Simulation summary

compound & symmetry & case & experimental value & method & remark & result \\
\hline
ordered CsPbI2.5Br0.5 & I4/mmm & - & - & PBE+D3(BJ) & doubtful: it includes the strain energy of another functional's geometry & formation energy per atom -1.30 eV/atom \\
eta2-AlCu & - & - & formation enthalpy = -39.9 kJ/mol (η2) & r²SCAN & doubtful: it includes the strain energy of another functional's geometry & formation energy per atom -0.24 eV/atom \\
Sc3AlN4 & C2/m & (010) surface, 6.2 Å film & - & CHGNet 0.3.0 (machine-learned potential) & doubtful: the cells may differ in a second way, such as a distortion that only some of them made, so their differences needn't come from the stated change & surface energy 1.39 J/m^2 \\
stishovite (SiO2) & P42/mnm & neutral Si vacancy, under +1.5% of biaxial strain in the (001) plane, 24-atom cell & - & GGA-PBEsol & - & average nearest-neighbor outward relaxation at the defect site 0.117 angstrom; maximum atomic displacement in the host lattice 0.148 angstrom \\
IrNiSi2 & Pmn21 & - & - & MACE-MPA-0 (machine-learned potential) & - & G_VRH 86.69 GPa; E_Hill 225.9 GPa; Hill-averaged Poisson ratio 0.303; longitudinal sound velocity vl (polycrystalline) 5.688 km/s; vt (polycrystal) 3.023 km/s; Debye temperature from elastic constants 423.0 K \\
Lu4P2S3 & P-6m2 & Ge substituting for P (site 2 of 2), 1 in 6 & - & LDA & doubtful: it includes the strain energy of another functional's geometry & substitution energy 1.18 eV \\
CoNiPd2 & Pmm2 & - & - & EAM (force field) & - & cell volume per atom 13.1 A^3/atom \\
Mn3Ir & P6_3/mmc & (0001) slab, 8.1 Å film & - & GGA-PBE & doubtful & density of states N(E) averaged over approximately EF ± 0.2 eV 1.221 states/eV per atom \\
magnesium metasilicate & C2/m & - & MgSiO3 (Pbca): volume = 10.41 Å³/atom (diffraction) & rigid-ion Morse (force field) & - & cell volume per atom 10.2 A^3/atom \\
W2MoTe2S2Se2 & - & sheet & - & WC & - & effective mass of electrons 0.40 m_0 \\
PtPdSi2 & Pmn21 & (100) surface, 7.1 Å film & - & rev-vdW-DF2 & - & density of states N(E) averaged over approximately EF ± 0.2 eV 0.395 states/eV per atom \\
caesium dichloroiodide & R-3m & (10-10) slab, 5.4 Å film & - & MACE-MPA-0+D3(BJ) (machine-learned potential) & - & surface energy 0.18 J/m^2 \\